## KNO₂ (P2₁/c)
DFT-HSE06 results
unit cell dimension a: 4.578 Å
cell parameter along the b axis: 9.570 Å
unit cell dimension c: 7.302 Å
ρ: 1.888 g/cm^3
average nearest-neighbor distance ⟨dNN⟩: 1.631 Å
β (conventional cell): 110.7 deg
experimental value: a = 4.401, b = 9.597, c = 6.982 Å (neutron powder diffraction, on the paper's own axes); KNO2 (monoclinic, Cm): density = 1.915 g/cm³

## ordered NbW₀.₅Mo₀.₅ (F4̄3m), neutral niobium antisite on the molybdenum site, 32-atom supercell
DFT-HSE06 results
density of states within about 0.4 eV of the Fermi energy: 0.561 states/eV per atom

## ZrTiTe4 (C2/m), sheet, 2 layers
r²SCAN+D3(BJ) results
average nearest-neighbor distance ⟨dNN⟩: 2.812 Å
vertical distance between the top and bottom atoms: 10.36 Å
average interlayer distance d: 6.704 Å

## B2 RuAl (Pm-3m)
LDA (VWN) results
density of states within about 0.4 eV of the Fermi energy: 0.766 states/eV per atom